Computed values

[HSE06] potassium rhodium fluoride (KRhF6), film, in (11-20) orientation,, about 8 Å thick: net magnetic moment μ = 0.25 Bohr magnetons per atom
[LDA] rubidium sodium arsenide (Rb2NaAs) (P63/mmc), (11-20)-oriented surface, 10.8 Å film (remark: doubtful: it includes the strain energy of another functional's geometry): surface formation energy = 0.34 J m-2
[PBEsol] Hf3C (P6322): C33 = 258.5 GPa, C44 = 59.72 GPa, Poisson's ratio from the Hill-averaged bulk and shear moduli = 0.303, longitudinal acoustic velocity (polycrystalline average) = 4.321 km s⁻¹, vt (polycrystal) = 2.295 km s⁻¹, Debye temperature from elastic constants = 293.2 K
[HSE06] YAgZrS4 (Imma), neutral Y vacancy, 28-atom cell, from the pure elements (remark: doubtful: it includes the strain energy of another functional's geometry): energy of formation = 10.47 eV
[PET-OMat-S (machine-learned potential)] intermetallic Ba2Al3 (P-1), point defect Hg_Al (site 1 of 2), 1 in 18: energy of substitution = -0.31 eV
[PBEsol] ordered Ta0.75Nb0.25Ru (I4/mmm): heat of formation = -0.26 eV/atom
[HSEsol] cubic Y2O3 (Ia-3): theoretical maximum gap around the Fermi energy = 5.645 eV, theoretical electronic gap between occupied and empty levels = 5.645 eV; vs expt.: band gap = 5.6 eV (approximate)
[PBEsol] (11-20) ordered In0.5Al0.5P0.5Sb0.5 surface (R3m), 10.5 Å film: conduction band minimum below the vacuum level = 4.31 eV
[PBEsol+DMFT] molybdenum phosphide (MoP) (P-6m2): largest long-lived d-shell local moment in the paramagnetic state = 0.042 μB, maximum equal-time d-shell moment = 1.721 μB
[DD-RSH-CAM+SOC] In4Ba5S7Te4 (Imm2), point defect Sr_Ba (site 1 of 3), 10% Sr: theoretical maximum gap around the Fermi energy = 2.317 eV, theoretical electronic gap between occupied and empty levels = 2.317 eV; vs expt.: undoped In4Ba5S7Te4 (Imm2): band gap = 2.13 eV (optical absorption edge)
[LDA] Bi3As5Se12 (Pm) (remark: doubtful: it includes the strain energy of another functional's geometry): heat of formation = -0.12 eV/atom
[AM05] intermetallic Zr2MoCu (Fm-3m), point defect W_Mo, 1 in 8 (remark: doubtful: it includes the strain energy of another functional's geometry): energy of substitution = 0.38 eV
[PBEsol] intermetallic ZrNbFe4 (F-43m): heat of formation = -0.23 eV/atom
[r2SCAN] Cs3RbK2Bi2 (P3m1), neutral K vacancy (9-fold site), 32-atom cell: DOS within ~0.4 eV of EF = 1.106 states/eV per atom
[r2SCAN] titanium molybdenum ruthenium nitride (TiMo2RuN4) (P-3m1), point defect B_N (next to 3 Mo and 3 Ru), 1 in 16: a-axis lattice constant = 2.870 angstrom, c = 11.15 angstrom, average nearest-neighbor distance at the 6-coordinate dopant site = 2.165 angstrom, relative change in volume per atom = 0.797 %
[optPBE-vdW] YSi (P21/m): theoretical band gap = 0.00 eV; vs expt.: YSi (Cmcm): band gap = 0 eV (metallic, no gap)